First-principles data

orthorhombic In2AlSb3 (Imm2)
functional: r²SCAN
shear modulus (Hill average): 25.60 GPa
Young's modulus (Hill average): 65.08 GPa
Poisson's ratio (Hill average): 0.271
Vickers hardness (empirical estimate): 3.865 GPa
longitudinal speed of sound in a polycrystal: 3.962 km/s

cubic MgPt (P2_13)
functional: LAK
density of states within about 0.2 eV of the Fermi level: 0.374 states/eV per atom

monoclinic KLaTi2O6 (Cm)
functional: GGA-PBE
volume: 12.3 Å³/atom

beta-AgMgSb
functional: LDA
volume: 20.8 Å³/atom
experiment: AgMgSb (I-4c2): volume 22.27 Å³/atom (diffraction)